Calculated properties

Task: estimate the HSE06 result for Fe2LaGe2 (I4/mmm, #139) (under uniaxial strain of -0.8% in the [100] direction).
Answer: theoretical band gap 0.0 eV
In the lab, unstrained Fe2LaGe2 (I4/mmm) shows a band gap of 0 eV (a metal, no gap).

Q: What does PBEsol give for BiSc6As2Se3 (C2/m, #12)?
A: The formation energy per atom is -1.4 eV atom⁻¹.